Calculations on HfSn3O8 in Cmmm (in the HfTi3O8 lattice) with HSE06 yield a theoretical band gap of 5.17 eV. Calculations on cubic K3Sb in Fm-3m (at 2 GPa) with r2SCAN yield a V/N of 34.0 Å³/atom. Experimentally, K3Sb (Fm-3m) at ambient pressure has a volume of 38.29 Å³/atom (diffraction). Calculations on ReTeMo2O12 in I4mm with PBEsol (remark: doubtful: it includes the strain energy of another functional's geometry) yield a heat of formation of -1.42 eV/atom. With PET-OMat-S (machine-learned potential), we obtain for GeInSbS4 in I-4m2 (remark: without LO-TO splitting) a highest optical phonon frequency at Γ of 224 cm^-1.